DFT results

Ti₂O (space group Cmcm); DFT (r2SCAN); E_form: -1.95 eV/atom
Cd₂GeS₄ (space group I4̄), in the Cd₂GeSe₄ lattice; hybrid DFT (HSE06); lowest optical-branch frequency at the BZ center (negative for an imaginary mode): 64.44 cm^-1
K₂Na₂SSe (space group P4mm); DFT (PBEsol); me*: 0.26 m0
NbZrGe₂As₂ (space group P4mm); MACE-MPA-0 (machine-learned potential); K0: 142 GPa
W3P2N (space group R32); hybrid DFT (HSE06) (remark: doubtful: it includes the strain energy of another functional's geometry); E_form: -0.05 eV/atom
AgAuAl₂O₄ (space group P6̄m2), 1/1 SL; SCAN+rVV10; hole effective mass (harmonic mean over directions): 0.392 m0
KAuTe (space group P6₃/mmc); PET-MAD-S 1.6 (machine-learned potential); E_form: -0.78 eV/atom
Ta2V2C3 (space group R3m); DFT (r2SCAN) (remark: doubtful); electron-phonon resistivity at 300 K: 127.0 μΩ·cm
Ta₂Se₃ (space group P2₁/m), (100) in-plane biaxial strain of -2.4%; DFT (r2SCAN); unit-cell edge length a: 6.695 Å; cell length b: 3.343 Å; lattice constant c: 9.047 Å; ρ_calc: 10.11 g/cm3; mean NN distance: 2.563 Å; distance from tantalum to the closest atom in its first coordination shell: 2.516 Å; vs measured: Ta2Se3 (P21/m): a = 6.495, b = 3.408, c = 9.206 Å (cell quoted from ICSD 42982, on the paper's own axes); unstrained Ta2Se3 (Mo2S3 type, P21/m): density 10.04 g/cm³ (X-ray density, X-ray diffraction)
La2CoRh2Ni (space group C2/m), +1.6% uniaxial strain along [010], other dimensions held; DFT (r2SCAN); lowest optical-branch frequency at the BZ center (negative for an imaginary mode): 81.90 cm^-1
Na₂ZrF₆ (space group P3̄1m); AM05; average high-frequency dielectric constant: 2.100; direction-averaged n(0): 1.449; birefringence (ne − no): 0.007
BaPt₃Cu₂ (space group P6/mmm); HSE12s+SOC; density of states N(E) averaged over approximately EF ± 0.2 eV: 0.230 states/eV per atom
InGa₂AlSb₂As₂ (space group Cm), -3% axial strain along [001] at fixed cross-section; DFT (r2SCAN); strain energy: 8.972 meV atom⁻¹; uniaxial stress (tension positive): -3.591 GPa
SnGeSi₄ (space group Imm2); DFT (r2SCAN); me*: 0.29 m0
LiLaS₂ (space group I4₁/amd); DFT (PBEsol) (remark: without LO-TO splitting); top zone-centre optical mode: 253 cm^-1
NbMoS₃Se (space group P3m1); rVV10; lowest optical-branch frequency at the BZ center (negative for an imaginary mode): 23.68 cm^-1